| Formula | Space group | Method | Bulk modulus B [GPa] | expt. |
|---|---|---|---|---|
| HfGe16Si15S48 | No. 1 | r2SCAN+D4 | 19 | - |
| Ca2Cs3F7 | No. 139 | r²SCAN | 43 | - |
| GaCo15B16 | No. 8 | r²SCAN | 308 | - |
| FeMnZr | No. 63 | r²SCAN | 105 | - |
| Au2SnF8 | C2/m | r²SCAN | 16 | - |
| C16 FeZr2 | - | r²SCAN | 102 | - |
| RhTe2 | Pa-3 | GGA-PBEsol | 114 | - |
| Pd3HoS4 | No. 223 | r²SCAN | 118 | - |
| Nb25S48 | Cm | r2SCAN+rVV10 | 58 | - |
| Ti7TaC8 | Fm-3m | r²SCAN | 274 | - |
| ordered EuCd0.5Zn0.5 | No. 123 | r2SCAN+rVV10 | 38 | - |
| Pt2Ge3 | No. 62 | r²SCAN | 134 | - |
| NaRe2O6 | P4/mmm | r²SCAN | 251 | - |
| Rh2O3(II)-type Fe2O3 | Pbcn | r2SCAN+U | 215 | Fe2O3 (corundum type, R-3c): bulk modulus = 219 GPa (single crystal, 300 K, single-crystal X-ray diffraction) |
| MnBaF5 | No. 19 | r2SCAN+rVV10 | 57 | - |
| Ag3Y2 | No. 139 | r²SCAN | 77 | - |
| Ta11WSi24 | C2 | GGA-PBEsol | 200 | - |
| SmKS2 | No. 166 | r2SCAN+rVV10 | 47 | - |
| LaRhCu | Pnma | r²SCAN | 94 | - |
| V3K2O8 | No. 100 | r²SCAN | 42 | - |
| Ga15RhGe4Sb8Te4 | No. 8 | r2SCAN+rVV10 | 56 | - |
| AlIr4Sc3 | No. 47 | r²SCAN | 194 | - |
| RuScSi | No. 189 | r²SCAN | 170 | - |
| kermesite (Sb2OS2) | P-1 | r2SCAN+D4 | 23 | - |
| AlGaMg | No. 62 | r²SCAN | 67 | - |
| Nb48Si15Sb | No. 1 | r²SCAN | 188 | - |
| Mo8Ti | No. 139 | r²SCAN | 252 | - |
| Ir5CoMg2B2 | No. 127 | r²SCAN | 237 | - |
| Pd6Ca5Ge6 | No. 229 | r²SCAN | 80 | - |
| TmVO4 | I41/amd | r²SCAN | 153 | - |
| NbTe2 | No. 194 | r2SCAN+D4 | 30 | - |
| WCd7Hg8Te8S8 | No. 1 | r2SCAN+rVV10 | 30 | - |